GFN1-xTB (tight binding) gives Ge3Sn (P3m1) an atomic volume of 26.3 Å³ per atom.

PBEsol gives lanthanum tin germanide (LaSn2Ge2) (P-3m1, No. 164) a ρλ along the c-axis of 17.50 10⁻¹⁶ Ω m².

r2SCAN+rVV10 gives cadmium tin oxide (CdSnO2) (P4mm, No. 99) (pressure: 2 GPa) an atomic volume of 15.8 Å³ per atom.

PBE+U gives V4InO10 (C2/m) an atomic volume of 14.2 Å³ per atom.

PBE+U predicts that barium cobalt tungsten oxide (Ba4Co6WO16) (I-4m2, No. 119) has a net magnetic moment μ of 0.52 μ_B/atom.

PBE gives cobalt nickel silicide (Co4NiSi10) (I4/m, No. 87) (ε_biax = -2.25% in the (001) plane, all other strains zero) a calculated band gap of 0.00 eV.

PBEsol predicts that α-cesium lead iodide (Pm-3m, No. 221) has a cell parameter a of 6.256 Å, a volumetric mass density of 4.888 g cm⁻³, an average nearest-neighbour interatomic distance of 3.387 Å and a closest interatomic contact involving lead of 3.128 Å. In the lab, CsPbI3 (Pm-3m) shows a = 6.289 Å (cubic perovskite).

SevenNet-l3i5 (machine-learned potential) predicts that O2 Pb1 Se1 Sn1 (I4mm, No. 107) (remark: doubtful: it relaxed to a cell whose proportions differ from the given one's by over 8%) has an atomic volume of 18.6 Å³ per atom.

HSE06@PBE predicts that Hg1 Mg2 S1 Te3 Zn1 (Pmm2, No. 25) (+1% (001) biaxial strain) has a calculated band gap of 1.36 eV.

MACE-MPA-0+D3(BJ) (machine-learned potential) gives indium gallium aluminum antimonide (In3Ga2AlSb6) (Cm, No. 8) a polycrystalline shear modulus in the Voigt-Reuss-Hill approximation of 20.49 GPa and a Hill-averaged Young's modulus of 53.95 GPa.

PBE+D3 predicts that ordered Mg0.5Zn0.5O (P3m1, No. 156) (ε_biax = +2% in the (10-10) plane, all other strains zero) has an elastic strain energy of 7.620 meV per atom and a ⟨σ_∥⟩ (tension positive) of 4.633 GPa.

LDA gives ordered W0.5Mo0.5Si2 (Cmmm, No. 65) (-1.5% (100) biaxial strain) a wavenumber of the lowest-lying optical phonon at the Brillouin zone centre (negative if imaginary) of 181.6 1/cm.

LDA+U predicts that cadmium zinc telluride (Cd2ZnTe3) (I-4m2, No. 119) has an atomic volume of 30.9 Å³ per atom.

PBEsol gives dilead molybdate (C2/m, No. 12) (uniaxial [100] strain of +3%) a largest O–ligand distance in the first coordination shell of 2.304 Å and a mean strain normal to the load axis of -0.837 %.

r2SCAN predicts that C14 Laves phase CaLi2 (P63/mmc, No. 194) has an atomic volume of 28.5 Å³ per atom. Experimentally, it has a volume of 28.97 Å³/atom (diffraction).

PBE gives rutile titanium dioxide (uniaxial [001] strain of -2%) an elastic strain energy of 5.210 meV per atom and a uniaxial stress σ (positive in tension) of -7.870 GPa.

HSE06 predicts that ZnHgSSe (Pmm2) has a calculated band gap of 1.08 eV.

PBE gives As1 In4 P1 Sb2 (Pm, No. 6) a cell parameter a of 6.328 Å, a b lattice parameter of 4.490 Å, a length of lattice vector c of 9.016 Å, a volumetric mass density of 5.242 g cm⁻³, an average nearest-neighbour interatomic distance of 2.681 Å and a β (conventional cell) of 90.03 °.

CHGNet 0.3.0 (machine-learned potential) gives N4 O4 Sb1 Ta3 (Cm, No. 8) a polycrystalline shear modulus in the Voigt-Reuss-Hill approximation of 46.16 GPa, a Hill-averaged Young's modulus of 127.3 GPa, a Poisson's ratio (Hill) of 0.379, a polycrystalline longitudinal sound velocity of 5.513 km s⁻¹, a polycrystalline transverse sound velocity of 2.433 km s⁻¹ and a θ_D^el of 339.9 K.

PBE predicts that Ge1 Si1 Ti1 V1 (Pmm2, No. 25) (+3.6% (001) biaxial strain) has a cell parameter a of 3.355 Å, a b lattice parameter of 8.155 Å, a volumetric mass density of 5.420 g cm⁻³, an average nearest-neighbour interatomic distance of 2.651 Å, a distance from germanium to the closest atom in its first coordination shell of 2.643 Å and a largest Ge–ligand distance in the first coordination shell of 2.817 Å.

PBE0 predicts that beta-gallium nitride has a calculated E_g^dir of 3.585 eV. As measured, it has a band gap of 3.23 eV (zincblende, direct, modulated photoreflectance).

PBEsol predicts that Se1 Te5 Zn6 (P3m1, No. 156) has a direction-averaged hole mass m_h (harmonic mean) of 0.218 mₑ.

GLLB-SC predicts that lithium copper indium selenide (LiCuIn2Se4) (I-4, No. 82) has a calculated band gap of 1.43 eV. When LiCuIn2Se4 (alloy, I-42d) is measured, the band gap is 1.5 eV.

PET-MAD-S 1.6+D3(BJ) (machine-learned potential) predicts that gold scandium chloride (AuScCl4) (C2/m, No. 12) has an atomic volume of 24.9 Å³ per atom.

rev-vdW-DF2 predicts that ordered GeS0.5Se0.5 (Pmn21, No. 31) has a direction-averaged hole mass m_h (harmonic mean) of 0.319 mₑ.

rev-vdW-DF2 gives Al2 I1 P1 (P-6m2, No. 187) a volumetric mass density of 3.253 g cm⁻³, an average nearest-neighbour interatomic distance of 2.525 Å, a cell parameter a of 3.865 Å, a length of lattice vector c of 16.72 Å and an average I-site bond length (first coordination sphere) of 2.667 Å.

PW91 gives potassium copper chloride (KCuCl2) (P4/mmm, No. 123) an enthalpy of formation of -0.93 eV per atom.

PET-OMat-S (machine-learned potential) gives lithium hafnium molybdenum oxide (Li2HfMoO6) (R3, No. 146) (uniaxial [0001] strain of -0.5%) an atomic volume of 10.8 Å³ per atom.

rigid-ion Morse (force field) predicts that zinc nickel titanium oxide (ZnNiTi2O6) (R3, No. 146) has an incompressibility of 170 GPa.

PBE+D3(BJ) predicts that zinc tin oxide (ZnSnO2) (Pm, No. 6) has an average nearest-neighbor distance at the 4-coordinate Zn site of 2.065 Å.

r2SCAN gives demicheleite-(Cl) (bismuth sulfochloride) (ε_biax = +1% in the (001) plane, all other strains zero) a direction-averaged hole mass m_h (harmonic mean) of 0.898 mₑ.

vdW-DF-cx predicts that potassium copper antimonide (K5CuSb2) (R-3m, No. 166) (+2.4% (0001) biaxial strain) (remark: doubtful) has a direction-averaged hole mass m_h (harmonic mean) of 1.065 mₑ.